Formula	Space group	System	Functional	Remark	Result	expt.
cubic Cs2MoNaF6	Fm-3m	+1.2% biaxial strain parallel to (111)	PET-OMat-S (machine-learned potential)	without LO-TO splitting	highest Γ-point phonon frequency 467 1/cm	-
Hf2SiGe	Pmmm	-	vdW-DF-cx	-	atomic volume 17.9 Å³ per atom	-
rhombohedral LiAlSe2	R-3m	-	PET-OMat-S (machine-learned potential)	-	atomic volume 19.1 Å³ per atom	-
orthorhombic SnCN2	Ima2	-	PET-OMAD-S (machine-learned potential)	-	atomic volume 10.7 Å³ per atom	-
orthorhombic ordered Mg0.75Cd0.125Zn0.125O	Cmmm	-	MACE-MPA-0 (machine-learned potential)	-	K0 148 GPa	-
monoclinic ordered HgSe0.5Te0.5	C2/m	lattice fixed to that of Pb2SeTe	DFT-LDA	-	average DOS within approximately ±0.2 eV of the Fermi level 0.218 states/eV per atom	-
Ba2ZrSnO6	Fm-3m	at 6 GPa	DFT (PBE)	-	theoretical minimum direct band gap 4.672 eV	BaZr0.5Sn0.5O3 (alloy, Pm-3m) at ambient pressure: band gap 4.2 eV (UV-vis diffuse reflectance at room temperature)
orthorhombic Pd4Co2Si3	Amm2	-	DFT (PBEsol)	-	density 9.037 g/cm³; avg. NN distance rNN 2.338 Å; unit-cell edge length a 3.584 Å; unit-cell parameter b 10.31 Å; c-axis length 6.242 Å; average Co-site bond length (4 nearest neighbors) 2.300 Å	-
trigonal GeBi3SbTe7	P3m1	+1.2% axial strain in the [11-20] direction	rev-vdW-DF2	doubtful: the gap is so narrow that the bands may be inverted	directional harmonic mean hole mass ⟨1/mh*⟩⁻¹ 0.070 mₑ	-
monoclinic ordered Sn0.5Si0.5O2	P2_1/c	-1% axial strain in the [100] direction	DFT (PBEsol)	-	atomic volume 9.8 Å³ per atom	-
tetragonal Sc2Ru3Ni3C2	P-4m2	+2% equibiaxial strain in (001), other strain components zero	MACE-MPA-0 (machine-learned potential)	-	E_strain 13.52 meV per atom; average in-plane stress (tensile positive) 8.080 GPa	-
monoclinic ordered HfS1.25Te0.75	Pm	-	optB88-vdW	doubtful: it includes the strain energy of another functional's geometry	ΔEf -1.46 eV/atom	-
monoclinic Fe2CoMnB4	Pm	-	DFT (PBEsol)	-	average Mn-site bond length (7 nearest neighbors) 2.139 Å	-
RuCuAl4	P21/m	+3% uniaxial strain along [001], other dimensions held	DFT (PBEsol)	doubtful	uniaxial stress (+ tensile, − compressive) 5.433 GPa	-
orthorhombic AuCuIn	Cmcm	+2% biaxial strain parallel to (001)	DFT (PBE)	-	unit-cell edge length a 3.326 Å; unit-cell parameter b 14.65 Å; c-axis length 4.422 Å; density 11.57 g/cm³; avg. NN distance rNN 2.778 Å; minimum first-shell distance around Cu 2.750 Å	-
monoclinic ordered Ge0.25Si0.75O2	C2/m	+2% equibiaxial strain in (100), other strain components zero	WC	-	theoretical minimum direct band gap 3.120 eV	-
alpha-Ge3N4	-	-	PET-MAD-S 1.6 (machine-learned potential)	-	shear modulus (VRH average) 97.40 GPa; polycrystalline Young's modulus (Hill) 247.5 GPa; elastic constant C11 311.9 GPa; elastic constant C12 118.0 GPa; elastic constant C13 104.8 GPa; elastic constant C33 339.7 GPa	Ge3N4 (Fd-3m): shear modulus 188 GPa (laser ultrasonics)
trigonal HfZrVTe6	P3m1	+3% axial strain in the [1-100] direction	DFT-LDA	-	average DOS within approximately ±0.2 eV of the Fermi level 0.515 states/eV per atom; DOS spin polarization near EF 38.05 %; largest local magnetic moment (spin contribution) 1.242 Bohr magnetons	-
monoclinic CsNaNiO2	C2/m	-	r2SCAN meta-GGA	-	magnetic moment per atom 0.00 μ_B/atom	-
CdZnSeTe	R3m	-	DFT (PBEsol)	-	density 5.702 g/cm³; avg. NN distance rNN 2.535 Å; unit-cell edge length a 4.296 Å; c-axis length 21.01 Å; average Zn-site bond length (4 nearest neighbors) 2.580 Å	-
orthorhombic SnHfO4	Cmmm	-	MACE-MPA-0 (machine-learned potential)	-	shear modulus (VRH average) 92.77 GPa; polycrystalline Young's modulus (Hill) 238.8 GPa; νH 0.287; polycrystalline P-wave velocity 6.279 km/s; transverse acoustic velocity vT in polycrystalline form 3.432 km/s; ΘD (elastic) 488.5 K	-
orthorhombic ordered BaCd0.5Hg0.5Se2	Pmn2_1	-	DFT (PBEsol)	-	electron band mass 0.19 mₑ	-
trigonal ordered Sc0.25In0.25Al0.5N	P3m1	-1% biaxial strain parallel to (10-10)	HSE06 hybrid DFT	-	theoretical E_gap 2.72 eV	-
cubic Mo	Fm-3m	-	EAM (force field)	-	atomic volume 17.5 Å³ per atom	Mo (Im-3m): volume 15.58 Å³/atom (diffraction)
calcite-type GaBO3	R-3c	-0.5% axial strain in the [1-100] direction	PET-OMAD-S (machine-learned potential)	-	E_strain 0.225 meV per atom; uniaxial stress (+ tensile, − compressive) -1.692 GPa	-
tetragonal SnO	-	+3.6% equibiaxial strain in (001), other strain components zero	PBE+D3(BJ)	-	avg. NN distance rNN 2.281 Å; minimum first-shell distance around Sn 2.281 Å; distance from Sn to its farthest first-shell neighbor 2.281 Å	-
orthorhombic ordered CsPbCl1.5Br1.5	Pmmm	+2.4% axial strain in the [010] direction	SevenNet-0 (machine-learned potential)	-	E_strain 2.795 meV per atom; uniaxial stress (+ tensile, − compressive) 0.894 GPa	-
stishovite (SiO2)	-	at 12 gigapascals	GW (G0W0@PBE)	-	theoretical E_gap 8.51 eV	SiO2 (P42/mnm) at ambient pressure: optical gap 8.75 eV (single crystal, 290 K, optical absorption threshold)
hexagonal TbLa2Mn9Pb6	P6/mmm	-	DFT (PBE)	-	unit-cell edge length a 10.10 Å; c-axis length 4.548 Å	-
NaBiO2	P4mm	-	DFT (PBE)	-	unit-cell edge length a 4.143 Å; density 6.493 g/cm³; avg. NN distance rNN 2.247 Å; minimum first-shell distance around Na 2.280 Å; distance from Na to its farthest first-shell neighbor 2.280 Å	-
tetragonal Hf2Ge2TeO	P4mm	-	r2SCAN meta-GGA	-	atomic volume 18.2 Å³ per atom	-
monoclinic Au3Ag5	Pm	+1% axial strain in the [100] direction	SevenNet-l3i5 (machine-learned potential)	-	atomic volume 18.1 Å³ per atom	-